Simulation summary

LaGaSe$_{2}$ [Pm] by MACE-MPA-0 (machine-learned potential) -> V/N 25.3 Å^3/atom
CdPtAgAu$_{5}$ [Immm] by HSE06 -> V/N 17.4 Å^3/atom
NbPt$_{5}$ [P2/m] by PBEsol -> V/N 15.3 Å^3/atom
NaTlFe$_{2}$Te$_{4}$ [C2] by r²SCAN (remark: doubtful: it relaxed to a cell whose proportions differ from the given one's by over 8%) -> V/N 31.9 Å^3/atom
Cs2PdBr4 [I4/mmm] by MACE-MPA-0 (machine-learned potential) -> V/N 46.0 Å^3/atom
KTlCu$_{4}$Nb$_{2}$S$_{8}$ [Pm], +1% equibiaxial strain in (100) by PBEsol -> V/N 22.9 Å^3/atom
Rh$_{2}$In$_{2}$Sn [P$\bar{3}$m1], +1.5% equibiaxial strain in (0001) by PBEsol -> V/N 19.2 Å^3/atom
CaWO$_{4}$ (calcium tungsten oxide) [I4$_{1}$/a], -0.75% equibiaxial strain in (001) by r²SCAN -> V/N 12.9 Å^3/atom [measured: unstrained CaWO4 (I41/a): volume = 13.03 Å³/atom (diffraction)]